DFT results

When InGaS2 (space group P-6m2) is calculated with GW (G0W0 from PBE), the calculated band gap is 1.89 eV. We ran MACE-MPA-0 (machine-learned potential) on AgAlO2 (space group Pna21) (-2.4% biaxial strain in the (010) plane) and found that its V/N is 13.0 A^3/atom. As measured, unstrained AgAlO2 (Pna21) has a volume of 12.73 Å³/atom (diffraction).